DFT results

Task: estimate the PBE+D3(BJ) result for PtSnS2Se2 (space group P3m1) (-1.2% axial strain in the [1-100] direction).
Answer: volume 22 Å³/atom

Task: estimate the PET-OMat-S (machine-learned potential) result for WMoN2 (space group P3m1) (+2% biaxial strain in the (0001) plane).
Answer: volume 10 Å³/atom

Q: What does PET-OMat-S (machine-learned potential) give for zinc blende AlAs?
A: The volume is 24 Å³/atom.
Measurements on it find a volume of 22.67 Å³/atom (diffraction).

Task: estimate the MACE-MPA-0 (machine-learned potential) result for HfZnLi2H8 (space group P-1) (under 5 GPa).
Answer: volume 8 Å³/atom

Task: estimate the PBE result for ordered Ge0.5Sn0.5S0.5Te0.5 (space group P4/mmm) (under 4 GPa).
Answer: volume 25 Å³/atom

Task: estimate the PET-OMAD-S (machine-learned potential) result for Ru3Co3MoW (space group P-6m2) (under 5 GPa).
Answer: volume 12 Å³/atom

Task: estimate the PBE result for AlYBN3 (space group P3m1).
Answer: volume 11 Å³/atom

Q: What does rSCAN give for MoTiN2 (space group Pmm2)?
A: The volume is 10 Å³/atom.